{"formula": "WMoS3Te", "sg": "P3m1", "case": "Sb-on-W substitution (SbW) (next to 3 S and 3 Te), 1 in 6", "xc": "optB88-vdW", "remark": "doubtful: it includes the strain energy of another functional's geometry", "substitutional energy [eV]": 4.22}
{"formula": "ilmenite-type magnesium metastannate", "case": "(0001)-oriented surface, 14.1 Å film", "xc": "DFT (PBE)", "remark": "doubtful: it includes the strain energy of another functional's geometry", "surface formation energy [J/m^2]": 0.87}
{"formula": "GaAlSbBi", "sg": "R3m", "xc": "DFT (PBEsol)", "theoretical Eg [eV]": 0.00}
{"formula": "Ga3AlS6", "sg": "R3", "case": "Pb-on-Ga substitution (PbGa) (site 2 of 3), 1 in 9", "xc": "MS2", "theoretical HOMO-LUMO gap [eV]": 0.000}
{"formula": "GaS (gallium monosulfide)", "case": "atomically thin sheet", "xc": "HSEsol", "theoretical Eg [eV]": 3.29}
{"formula": "Hf2TiVSi8", "sg": "Cm", "xc": "DFT (PBE)", "remark": "doubtful: it includes the strain energy of another functional's geometry", "formation enthalpy [eV per atom]": -0.47}
{"formula": "Sn3PbSSe2Te", "sg": "Pmmm", "xc": "DFT (PBEsol)", "volumetric mass density [g/cm3]": 6.722, "mean distance to the closest neighbouring atom [angstrom]": 2.949, "lattice parameter a [angstrom]": 4.243, "b lattice parameter [angstrom]": 6.048, "cell parameter along the c axis [angstrom]": 8.480, "average bond length from Pb to its 6 closest atoms [angstrom]": 3.029}
{"formula": "BaSrCuO3", "sg": "C2/m", "case": "(100)-oriented surface, 13.0 Å film", "xc": "MACE-MPA-0 (machine-learned potential)", "surface formation energy [J/m^2]": 0.43}
{"formula": "CaMnSi", "sg": "P4/nmm", "measured": "volume 20.82 Å³/atom (diffraction)", "xc": "MACE-MPA-0 (machine-learned potential)", "remark": "doubtful: it relaxed to a cell whose proportions differ from the given one's by over 8%", "average volume per atom [Å³ per atom]": 20.8}
{"formula": "Ti2CN", "sg": "P4/mmm", "case": "neutral vacancy on the N sublattice (VN), under +1% of biaxial strain in the (001) plane, 32-atom cell, from the pure elements", "xc": "MACE-MPA-0 (machine-learned potential)", "formation energy [eV]": 3.06}
{"formula": "Mg4ZnCd2O7", "sg": "Cm", "xc": "SevenNet-l3i5 (machine-learned potential)", "average volume per atom [Å³ per atom]": 11.0}
{"formula": "SiC2", "sg": "P-3m1", "case": "(11-20) surface, 7.3 Å film", "xc": "RPBE", "work function Φ [eV]": 4.76}
{"formula": "Ga2AsN", "sg": "P-4m2", "xc": "MACE-MPA-0 (machine-learned potential)", "average volume per atom [Å³ per atom]": 17.1}
{"formula": "InAlSb2", "sg": "P3m1", "case": "(11-20)-oriented surface, 8.9 Å film", "xc": "HSE06@PBE", "theoretical Eg [eV]": 1.50}
{"formula": "ZrWSe2Te2", "sg": "P3m1", "case": "Sb substituting for Zr, 1 in 4", "xc": "rev-vdW-DF2", "DOS within ~0.4 eV of EF [states/eV per atom]": 0.395}
{"formula": "face-centered cubic iridium", "xc": "AM05", "DOS within ~0.4 eV of EF [states/eV per atom]": 0.978}
{"formula": "NbWMo2", "sg": "Cmm2", "case": "(010) surface, 9.1 Å film", "xc": "DFT (PBE)", "surface formation energy [J/m^2]": 2.78}
{"formula": "Ge2Sn3Si3", "sg": "R3m", "xc": "PET-OMAD-S (machine-learned potential)", "average volume per atom [Å³ per atom]": 25.8}
{"formula": "KCdSb", "sg": "P4/nmm", "case": "(100)-oriented surface, 19.2 Å film", "xc": "r2SCAN meta-GGA", "conduction band minimum below the vacuum level [eV]": 2.82}
{"formula": "NiAs-type manganese monoantimonide", "sg": "P6_3/mmc", "case": "(10-10)-oriented surface, 10.6 Å film", "xc": "DFT (PBEsol)", "total magnetic moment per atom [μB/atom]": 1.67}
{"formula": "TaMoAs2I2", "sg": "Cm", "case": "sheet, 1 layer", "xc": "PBE+D3(BJ)", "cleavage energy [J/m^2]": 0.90}
{"formula": "CdZnO2", "case": "thin (11-20)-oriented layer, about 8 Å thick (on the ordered crystal's own axes)", "xc": "DFT-LDA", "ionization potential (IP) [eV]": 6.08}
{"formula": "NiSi2 (nickel disilicide)", "sg": "I4/mcm", "case": "neutral interstitial C atom (C_{i}), under +0.8% of biaxial strain in the (001) plane, 24-atom cell", "xc": "r2SCAN meta-GGA", "DOS within ~0.4 eV of EF [states/eV per atom]": 0.270}
{"formula": "Pb3CdSn2TeSe5", "sg": "Cmmm", "xc": "PET-OMat-S (machine-learned potential)", "formation enthalpy [eV per atom]": -0.46}
{"formula": "chalcopyrite magnesium silicon arsenide", "sg": "I-42d", "case": "neutral antisite Si on the Mg sublattice (SiMg), 32-atom cell, from the pure elements", "xc": "r2SCAN meta-GGA", "formation energy [eV]": 3.20}
{"formula": "AlGa3TeSeS2", "sg": "P1", "xc": "DFT (PBEsol)", "orientationally averaged effective hole mass (harmonic average) [m0]": 0.723, "Al4TeSeS2–Ga4TeSeS2 mixing energy (Pm endmembers as reference) [meV per atom]": -12.47}
{"formula": "rock salt silver monochloride", "sg": "Fm-3m", "measured": "volume 21.33 Å³/atom (diffraction)", "xc": "PET-MAD-S 1.6 (machine-learned potential)", "average volume per atom [Å³ per atom]": 21.5}
{"formula": "YGaIn4N6", "sg": "P-3m1", "xc": "DFT (PBEsol)", "remark": "doubtful", "orientationally averaged effective hole mass (harmonic average) [m0]": 1.314}
{"formula": "Bi4S3Te3", "sg": "Cm", "case": "atomically thin sheet, 2 layers", "measured": "bulk Bi2Te1.5S1.5 (alloy, R-3m): band gap 0.2 eV (ARPES at 10-80 K)", "xc": "HSEsol", "theoretical Eg [eV]": 0.67}
{"formula": "Ba2SrCaZr4O12", "sg": "I4/mmm", "xc": "DFT (PBE)", "effective mass of electrons [m0]": 0.51}
{"formula": "TiWSi4", "sg": "Amm2", "xc": "DFT (PBEsol)", "formation enthalpy [eV per atom]": -0.32}
{"formula": "Al2AsPO8", "sg": "I-4", "xc": "HSE06@PBE", "theoretical maximum bandgap in the neighbourhood of the Fermi energy [eV]": 6.676, "theoretical HOMO-LUMO gap [eV]": 6.676}